DFT results

Sc2TiPd5 [Pbam]; DFT (r2SCAN); atomic volume: 16.2 Å³/atom
ungemachite (K3Na8Fe(NO3)2(SO4)6·6H2O); r2SCAN+U+rVV10; atomic volume: 12.1 Å³/atom [measured: volume = 12.60 Å³/atom (diffraction)]
K1 Pa1 Se4 [#67]; r2SCAN+rVV10; atomic volume: 28.0 Å³/atom
BaAuSn [P-6m2]; DFT (r2SCAN); atomic volume: 31.3 Å³/atom
C2H4LiNaO5 [P-1]; r2SCAN+rVV10; atomic volume: 10.0 Å³/atom
Co5 Mn3 [#65]; DFT (r2SCAN); atomic volume: 11.6 Å³/atom
Ca2Pd3PtAs4 [P-4m2]; DFT (r2SCAN); atomic volume: 19.1 Å³/atom
Ga5Al6 [C2/m]; DFT (r2SCAN); atomic volume: 17.3 Å³/atom
Ba2 Pd2 Zn3 [#12]; DFT (r2SCAN); atomic volume: 23.6 Å³/atom
CmH2I [R-3m]; r2SCAN+rVV10; atomic volume: 18.6 Å³/atom
Ga4 Ni3 Pt1 Y2 [#115]; DFT (r2SCAN); atomic volume: 16.4 Å³/atom
Al2 Bi1 Y5 [#140]; DFT (r2SCAN); atomic volume: 27.7 Å³/atom